First-principles data

With PBE, we obtain for ordered Zr0.5Ti0.5Si0.75Ge0.25 (space group Pm) a DOS near E_F (about ±0.2 eV) of 0.363 states/eV per atom.
Calculations on titanium nitride (TiN) (-2% uniaxial strain parallel to [001]) with PBE yield a density of states at the Fermi energy of 0.398 states/eV per atom and a mean Fermi velocity ⟨v_F⟩ of 7.376 10⁵ m/s.
Calculations on Sr2AlBiO6 (space group P4/mmm) with LAK (remark: doubtful: it includes the strain energy of another functional's geometry) yield a heat of formation of -2.41 eV/atom.
With LDA, we obtain for Sn2PbBaO6 (space group P4/mmm) an elastic stiffness constant C33 of 314.5 GPa, an elastic stiffness constant C44 of 88.80 GPa, a ν_H of 0.264, a polycrystalline longitudinal sound velocity of 5.979 km/s, a polycrystalline shear wave velocity of 3.387 km/s and a Debye temperature (elastic) of 471.1 K.
With r²SCAN, we obtain for NiFe3B2 (space group Cmcm) ((001) in-plane biaxial strain of +1%) a volume of 9.1 Å³/atom.
Calculations on a freestanding sheet of PtSnSe4 (in the SnPtS4 lattice) with PBE yield an ionization potential of 5.15 eV.
Calculations on WHfSiGe (space group Pmmm) with PBE yield a DOS near E_F (about ±0.4 eV) of 0.528 states/eV per atom, a G_H of 69.92 GPa, an E_Hill of 182.9 GPa, a max. Γ phonon freq. (computed cell) of 319.4 cm⁻¹, a ν_H of 0.308 and a polycrystalline longitudinal sound velocity of 4.663 km/s.
Calculations on a freestanding sheet of ordered In0.5Ga0.5Se with PBE yield an average in-plane Young's modulus of the sheet of 54.39 N/m.
With PET-OMat-S (machine-learned potential), we obtain for Al10MnTa (space group P312) (remark: without LO-TO splitting) a highest optical phonon frequency at Γ of 393 cm⁻¹.
Calculations on silicon carbide (SiC) (space group P-6m2) with r²SCAN+rVV10 yield a volume of 14.0 Å³/atom. Experimentally, SiC (24-layer polytype, R3m) has a volume of 10.37 Å³/atom (diffraction).
Calculations on HgZnTe2 (space group P-4m2) (-4.5% uniaxial strain along [001]) with Stillinger-Weber (force field) yield a softest optical mode frequency at q = 0 (negative if unstable) of 62.95 cm⁻¹.
Calculations on Ag2CuIn (space group I-4m2) with MACE-MPA-0 (machine-learned potential) yield a bulk modulus B of 80 GPa.
With PBE, we obtain for gold (Au) an elastic stiffness constant C44 of 27.94 GPa. Experiment gives it a C44 of 41.5 GPa (fcc, single crystal, 298 K, adiabatic).
Calculations on a sheet of In2GaSe4 (+3% biaxial strain in its plane) with RPBE yield a DOS near E_F (about ±0.2 eV) of 0.413 states/eV per atom.
Calculations on GaInO3 II (+3% uniaxial strain parallel to [0001]) with PBEsol yield a static relative permittivity of 13.5.
With LDA, we obtain for Se (space group Pmc21) (at 1.5 GPa) a density of states at the Fermi energy of 0.482 states/eV per atom.
With PBE+SOC, we obtain for MoNbAs2 (space group P-6m2) (+2.4% shear deformation between [1-100] and [11-20]) a DOS near E_F (about ±0.2 eV) of 0.712 states/eV per atom.
With PBEsol, we obtain for HfMoPt8 (space group P-1) (-1.2% uniaxial strain along [001]) a computed E_g of 0.00 eV.
With PET-OMat-S+D3(BJ) (machine-learned potential), we obtain for cubic strontium stannate (-1% uniaxial strain parallel to [111]) an E(ε) − E(0) of 0.907 meV atom⁻¹ and an axial stress under uniaxial loading (tensile positive) of -2.126 GPa.
With SevenNet-0 (machine-learned potential), we obtain for AuGe2 (space group Fm-3m) a volume of 21.4 Å³/atom.
With PBE, we obtain for Hf3NbFe8 (space group P3m1) (+1.6% uniaxial strain along [0001], other dimensions held) a DOS near E_F (about ±0.4 eV) of 1.009 states/eV per atom, a spin polarisation of the electronic states near the Fermi level of -7.39 %, a highest spin magnetic moment among all atomic sites of 1.826 Bohr magnetons, an E(ε) − E(0) of 2.901 meV atom⁻¹ and an axial stress under uniaxial loading (tensile positive) of 4.359 GPa.
Calculations on SnTiBa2O6 (space group Amm2) with rigid-ion Morse (force field) (remark: doubtful) yield a volume of 13.4 Å³/atom.
Calculations on ordered Ga0.5Al0.5 (space group P-3m1) ((0001) in-plane biaxial strain of +3.6%) with PET-MAD-S 1.6 (machine-learned potential) yield an E(ε) − E(0) of 8.779 meV atom⁻¹ and a half-trace of the in-plane stress tensor (compression negative) of 2.165 GPa.
Calculations on Cu3Co3VNb (space group P-4m2) with PBE yield a DOS near E_F (about ±0.2 eV) of 0.990 states/eV per atom, a spin polarisation of the electronic states near the Fermi level of 38.22 % and a highest spin magnetic moment among all atomic sites of 0.987 Bohr magnetons.
With PBEsol, we obtain for Ni3N (space group P6322) a lattice parameter a of 4.549 Å, a c of 4.242 Å, a D_calc of 8.303 g/cm^3 and a mean nearest-neighbour distance of 1.859 Å. In the lab, it shows a = 4.616, c = 4.298 Å (hexagonal). In the lab, Ni3N (hexagonal, P6322) shows a density of 7.66 g/cm³.
Calculations on Zn2SbBr (space group R3m) with PBE+D3(BJ) yield a volume of 28.6 Å³/atom.
Calculations on Al3Ga3P5As (space group P3m1) ((0001) in-plane biaxial strain of -0.5%) with PET-OMat-S+D3(BJ) (machine-learned potential) yield a volume of 20.5 Å³/atom.
With MACE-MPA-0 (machine-learned potential), we obtain for cubic sodium selenoantimonate (space group I-43m) ((001) in-plane biaxial strain of -1%) a softest optical mode frequency at q = 0 (negative if unstable) of 55.32 cm⁻¹.
With PET-OMAD-S (machine-learned potential), we obtain for CdSeO3 (space group Pnma) (+2.4% biaxial strain in the (010) plane) a volume of 13.7 Å³/atom. Measurements on unstrained CdSeO3 (Pnma) find a volume of 13.43 Å³/atom (298 K, diffraction).
With PBEsol, we obtain for rutile magnesium fluoride (space group P4_2/mnm) (external pressure of 10 GPa) a computed direct gap E_g,dir of 7.561 eV. In experiments on MgF2 (P42/mnm) at ambient pressure, the band gap is 12.0 eV.
Calculations on gallium nitride (GaN) with GW (G0W0 from PBE) yield a computed E_g of 2.60 eV. When it is measured, the band gap is 3.5 eV (hexagonal, 0 K).
Calculations on quaternary Heusler GaCoFeCr (space group F-43m) with LDA (remark: doubtful: the cells may be in different spin or electronic states, so their differences needn't come from the stated change) yield a volume of 11.0 Å³/atom.